formula & space group & system & functional & remark & result & observed \\
\hline
Rb2Cs2Se3S3 & Cm & - & HSE06+D3(BJ) & - & calculated energy band gap 1.98 eV & - \\
B2 potassium iodide & - & - & DFT (PBE) & - & atomic volume 40.8 Å3/atom & KI (Fm-3m): volume = 43.78 Å³/atom (diffraction) \\
Ca2MgH4P2O10 & P-1 & - & MACE-MPA-0 (machine-learned potential) & - & formation enthalpy -2.43 eV/atom & - \\
NaVO$_{2}$ & R$\bar{3}$m, #166 & biaxially strained by +3% in the (001) plane, cell otherwise fixed & DFT (r2SCAN) & not the ground state & max. atomic spin moment m$_{s}$ 1.859 μB & unstrained NaVO2 (C2/m): ordered moment = 0.98 μB (powder, for V) \\
Sn$_{4}$PtTe$_{10}$ & P$\bar{3}$m1, #164 & - & rev-vdW-DF2 & - & DOS near E$_{F}$ (about ±0.4 eV) 0.558 states/eV per atom & - \\
CaGaGeH & P3m1 & - & PET-OMAD-S (machine-learned potential) & without LO-TO splitting & highest phonon wavenumber at q = 0 (without LO–TO splitting) 1178 1/cm & - \\
TiSn$_{3}$S$_{3}$Se$_{5}$ & P3m1, #156 & (0001) in-plane biaxial strain of +1% & PBE+D3(BJ) & - & out-of-plane strain normal to (0001) -0.891 % & - \\
SnSi$_{3}$ & P$\bar{4}$m2, #115 & - & GFN1-xTB (tight binding) & - & bulk modulus 80 GPa & - \\
BaTiTe$_{3}$ & P6$_{3}$/mmc, #194 & (0001) in-plane biaxial strain of +2% & rSCAN & - & DOS near E$_{F}$ (about ±0.2 eV) 0.382 states/eV per atom & - \\
CaTiAsBr & Pmm2, #25 & - & DFT (PBE) & - & DOS near E$_{F}$ (about ±0.2 eV) 0.741 states/eV per atom; avg. Fermi velocity v$_{F}$ 2.694 10⁵ m/s; spin polarization P close to the Fermi level 74.47 %; max. atomic spin moment m$_{s}$ 1.478 μB & - \\
Ni4SiGe3 & Pm & +1% biaxial strain in the (001) plane & DFT (r2SCAN) & - & a-axis length 5.336 Å; b lattice parameter 3.434 Å; unit-cell parameter c 5.704 Å; calculated density 7.638 g cm⁻³; average distance from each atom to its closest neighbor 2.315 Å; shortest Ni nearest-neighbour distance 2.263 Å & - \\
Cr2PAs & Pmn21 & +1% uniaxial strain along [010] & DFT (LDA) & - & DOS near E$_{F}$ (about ±0.2 eV) 0.995 states/eV per atom; spin polarization P close to the Fermi level 35.52 %; max. atomic spin moment m$_{s}$ 0.931 μB & - \\
Mg$_{2}$Zn$_{4}$SSe$_{5}$ & P3m1, #156 & (0001) in-plane biaxial strain of +1.6% & DFT (PBE) & - & a-axis length 4.137 Å; unit-cell parameter c 19.91 Å; calculated density 4.147 g cm⁻³; average distance from each atom to its closest neighbor 2.487 Å; shortest Mg nearest-neighbour distance 2.556 Å; maximum distance from Mg to its first-shell neighbors 2.605 Å & - \\
Sb$_{2}$Te$_{3}$ (antimony tritelluride) & R$\bar{3}$m, #166 & - & PBE+D3(BJ) & without LO-TO splitting & highest phonon wavenumber at q = 0 (without LO–TO splitting) 167 1/cm & highest zone-centre phonon = 165 cm⁻¹ (rhombohedral, Raman spectroscopy) \\
W$_{3}$MoSe$_{8}$ & P$\bar{6}$m2, #187 & (0001) in-plane biaxial strain of -2% & GFN1-xTB (tight binding) & - & effective mass of electrons 0.70 m_e & - \\
Ba$_{2}$CdOsO$_{6}$ & Fm$\bar{3}$m, #225 & - & HSEsol & - & calculated energy band gap 0.00 eV & - \\